How well do first-principles methods describe C5H16Cl2MgO9P2 (P-1)?

Volume. Calculations give 9.86 Å³/atom with r²SCAN+rVV10. Experiment gives 10.32 Å³/atom (120 K, diffraction).